Computed values

At the r2SCAN level, the Ba-Cu-In-Sn compound BaCu$_2$InSn in I$\bar{4}$m2 shows a ΔH$_f$ of -0.25 eV/atom.
At the PBEsol level, SrPtO3 in Imma (-1% biaxial strain in the (100) plane) (remark: without LO-TO splitting) shows a highest Γ-point phonon frequency of 637 cm⁻¹.
At the r2SCAN level, AgPdSn in R-3m shows a density of states within about 0.2 eV of the Fermi energy of 0.368 states/eV per atom, a ħω_p (directional average) of 5.913 eV, a bare in-plane plasma frequency ω$_p$,ab of 6.571 eV, a bare c-axis plasma frequency ω$_p$,c of 4.304 eV, a direction-averaged resistivity scaling figure of merit (ρ$_{0λ}$) of 12.71 10⁻¹⁶ Ω m² and a bulk resistivity × MFP, basal plane of 10.72 10⁻¹⁶ Ω m².
At the PET-MAD-S 1.6 (machine-learned potential) level, In$_2$Ga$_2$SbAs$_3$ in C2 shows a Voigt–Reuss–Hill shear modulus of 30.27 GPa, a Hill Young's modulus E$_H$ of 76.63 GPa, a maximum phonon frequency at Γ (simulation cell) of 243.0 cm⁻¹, a mixing energy relative to InGaAs$_2$ and InGaSb$_2$ in the I$\bar{4}$2d structure of 15.09 meV per atom, an isotropic Poisson ratio (VRH) of 0.266 and a hardness (Vickers, empirical estimate) of 4.571 GPa.
At the r2SCAN+D3(BJ) level, ScV$_3$O$_4$Cl$_4$ in Fmm2 shows a ΔH$_f$ of -2.49 eV/atom.
According to PET-OMAD-S+D3(BJ) (machine-learned potential), the scandium indium yttrium nitride Sc$_2$InYN$_4$ in P4mm has a V/N of 12.1 Å³/atom.
According to PBEsol, the silver zinc aluminum telluride AgZn$_2$AlTe$_4$ in I$\bar{4}$2m (at 1.5 GPa) has a V/N of 28.2 Å³/atom.
At the HSE06 level, Rb2AuBi in Cmcm shows a ΔH$_f$ of -0.46 eV/atom.
According to HISS+SOC, InGa$_2$PAs$_2$ in P3m1 has a calculated bandgap of 1.06 eV.
According to HSE06, MnZnSi in I4/mmm (remark: doubtful) has a net magnetization of 1.20 μ_B/atom.
At the PBEsol+DMFT level, the tin nickel germanide SnNi$_3$Ge$_2$ in P6/mmm shows a maximum PM-phase persistent d-shell moment of 0.054 Bohr magnetons, a max. instantaneous d moment of 0.971 Bohr magnetons and a quasiparticle mass enhancement of 1.173.
At the r2SCAN level, GeCu$_2$O$_4$ in C2/c (+2.4% uniaxial strain parallel to [100]) shows a net magnetization of 0.00 μ_B/atom.
At the rev-vdW-DF2 level, As4Se3 in R-3m shows a Voigt–Reuss–Hill shear modulus of 29.37 GPa, a Hill Young's modulus E$_H$ of 73.12 GPa, an elastic stiffness c11 of 113.1 GPa, an elastic stiffness c12 of 35.22 GPa, an elastic stiffness c13 of 31.98 GPa and an elastic stiffness c33 of 47.08 GPa.
At the PBEsol level, the Ba-Rh-Zn compound BaRhZn$_2$ in R$\bar{3}$m shows a K$_0$ of 61 GPa.
According to PBEsol, PtAu5 in Cmmm (remark: without LO-TO splitting) has a highest Γ-point phonon frequency of 160 cm⁻¹.
At the r2SCAN level, the Mo-Ir-Al compound MoIr$_2$Al in P4/mmm shows a density of states within about 0.2 eV of the Fermi energy of 0.271 states/eV per atom, a mean Fermi velocity ⟨v$_F$⟩ of 7.562 10⁵ m/s, a Voigt–Reuss–Hill shear modulus of 172.8 GPa, a Hill Young's modulus E$_H$ of 432.7 GPa, an elastic stiffness c11 of 563.6 GPa and an elastic stiffness c12 of 119.8 GPa.
According to PBE0, ordered AlP$_{0.4}$As$_{0.6}$ in I$\bar{4}$m2 (in the Ga$_5$P$_2$As$_3$ lattice) has a calculated lowest direct band-gap energy E$_{dir}$ of 2.940 eV.
According to HSE06, the silver cadmium indium sulfide AgCd$_2$InS$_4$ in I$\bar{4}$2m (at 1.5 GPa) has a calculated bandgap of 1.80 eV.
At the PBEsol+SOC level, Sc2HfSe4 in Cmmm shows a density of states within about 0.2 eV of the Fermi energy of 0.462 states/eV per atom.
According to PET-MAD-S 1.6 (machine-learned potential), the potassium tin tungsten oxide K$_2$SnWO$_6$ in Fm$\bar{3}$m (remark: without LO-TO splitting) has a highest Γ-point phonon frequency of 888 cm⁻¹.
At the LDA level, Na2CrSnI6 in R3 shows a ΔH$_f$ of -0.94 eV/atom.
According to HSE06, alpha-SnSe in Pnma (+0.8% uniaxial strain along [100]) has a calculated lowest direct band-gap energy E$_{dir}$ of 1.347 eV. Experiment gives unstrained SnSe (orthorhombic (GeS-type, Pnma)) a smallest direct gap of 1.07 eV (single crystal, 20 K, photoreflectance).
At the r2SCAN level, sodium hexafluorozirconate(IV) in P$\bar{6}$2m shows a length of lattice vector a of 5.823 angstrom, a lattice constant c of 3.431 angstrom, a calculated density of 4.139 g/cc and an average distance from each atom to its closest neighbor of 2.163 angstrom.
According to HSE06, the Zr-Pt-Zn-In compound ZrPtZnIn in F$\bar{4}$3m has a density of states within about 0.2 eV of the Fermi energy of 0.330 states/eV per atom and a mean Fermi velocity ⟨v$_F$⟩ of 6.829 10⁵ m/s.